DFT results

| Crystal | Space group | Case | Method | Remark | Result | experiment |
|---|---|---|---|---|---|---|
| Hf₂S₄Se₂V | C2/m | - | r2SCAN+D3(BJ) | - | average DOS within approximately ±0.2 eV of the Fermi level 0.221 states/eV per atom; DOS spin polarization near EF 74.95 %; largest atomic spin magnetic moment 1.179 μB | - |
| RuFeRhGa | F-43m | (110) surface, 4.2 Å film | DFT-r2SCAN | doubtful | WF 4.66 eV | - |
| Ga₆Mn₅ (001) surface | Immm | 11.8 Å thin film | r2SCAN+rVV10 | - | net spin moment 1.58 μB per atom | - |
| AgAl₂Ti (100) surface | I4̄m2 | 3.9 Å thin film | DFT-HSE06 | doubtful: it includes the strain energy of another functional's geometry | surface energy γ 1.67 J/m2 | - |
| SnNb2MoS8 | P3m1 | neutral S vacancy (site 7 of 8), 36-atom cell | rMS-RPBEl | doubtful: the cells may be in different spin or electronic states, so their differences needn't come from the stated change | average DOS within approximately ±0.4 eV of the Fermi level 0.489 states/eV per atom; DOS spin polarization near EF 5.59 %; net spin magnetization integrated over the cell 1.929 μB; largest atomic spin magnetic moment 0.517 μB | - |
| MoP₂ | Cmc2₁ | - | HISS | - | calculated band gap Eg 0.00 eV | band gap = 0 eV (orthorhombic Cmc21, metallic, no gap) |
| MoTe₄V | P3̄m1 | - | r2SCAN+rVV10 | - | largest atomic spin magnetic moment 1.240 μB | - |
| Na₃PS₄ | Pmn2₁ | - | DFT-HSE06 | doubtful: two programs disagree under PBEsol | RI at 193 nm 2.143 | - |
| BaGaS₄Sb | P2₁/m | zinc replacing gallium (ZnGa), 1/4 substitution | PET-OMat-S (machine-learned potential) | - | substitution energy E_sub 1.08 eV | - |
| CoNi₂Pd₃Ti₆ | Cmmm | - | DFT-PBEsol | - | polycrystalline shear wave velocity 2.558 km/s; ΘD (elastic) 356.9 K | - |
| CaPtP | P63/mmc | (11-20) surface, 4.0 Å film | DFT-PBEsol | - | surface energy γ 1.24 J/m2 | - |
| Ta5Ni8 | R-3m | (10-11) surface, 12.2 Å film | DFT-PBEsol | - | WF 4.60 eV | - |
| AuI₆Tl | C2/m | - | optB88-vdW | - | reciprocal of the direction-averaged inverse hole effective mass 1.074 m_0 | - |
| Pt2CoNiAl6 | Pm | - | PET-OMat-S (machine-learned potential) | - | V/N 15.1 Å3/atom | - |
| Al₆BaPt₄ | P6̄m2 | neutral platinum vacancy (VPt) (8-fold site), 33-atom supercell, referenced to the pure elements | SOGGA | doubtful: it includes the strain energy of another functional's geometry | formation energy 2.89 eV | - |
| Ge₅Mo₃Si₃V | Pm | aluminum replacing germanium (Al_Ge) (site 1 of 5), 1/10 substitution | DFT-r2SCAN | - | average DOS within approximately ±0.4 eV of the Fermi level 0.347 states/eV per atom | - |